Simulation summary

β-tin monosulfide, -1% biaxial strain parallel to (100); PBE; volume: 25 A^3/atom; vs measured: unstrained SnS (Pnma): volume = 24.54 Å³/atom (diffraction)